DFT results

GaAl2PAs2 [I-4m2], +3.6% biaxial strain in the (001) plane by PET-OMat-S (machine-learned potential) -> V/N 23.5 Å3/atom
CsInI2 [R-3m] by mBEEF -> V/N 52.9 Å3/atom
YAg3P [P4mm] by PET-MAD-S 1.6 (machine-learned potential) -> V/N 19.7 Å3/atom
CaY2AlO [P4/mmm] by HSE06 -> V/N 21.3 Å3/atom
MgZn2Ir [Fm-3m] by PET-OMAD-S (machine-learned potential) -> V/N 14.3 Å3/atom
CsTlY2Se4 [P-6m2] by HSE06 -> V/N 30.8 Å3/atom
Y6O [P-31m] by r²SCAN -> V/N 27.9 Å3/atom
Y6InBiO2 [Fm-3m], +1% [110] uniaxial strain by HSE06 -> V/N 21.9 Å3/atom
CoNiAl2 [P4/mmm] by r²SCAN -> V/N 11.5 Å3/atom
KLiZnTe2 [I-4m2] by SOGGA -> V/N 27.2 Å3/atom
ScNiAl2 [P4/mmm] by LDA -> V/N 14.8 Å3/atom
cubic Na3SbSe4 [I-43m] by PET-OMAD-S+D3(BJ) (machine-learned potential) -> V/N 23.3 Å3/atom [experiment: volume 26.38 Å³/atom (diffraction)]
InGaS3 [Cmc21], -1% [100] uniaxial strain by r2SCAN+D3(BJ) -> V/N 22.2 Å3/atom
InAl2P3 [I-4m2], under an applied pressure of 8 GPa by GFN1-xTB (tight binding) -> V/N 21.1 Å3/atom
Pt4Pd3Si [I4/mmm] by HSE06 -> V/N 14.6 Å3/atom
KTlH2F4 [I422] by PET-MAD-S 1.6 (machine-learned potential) -> V/N 14.4 Å3/atom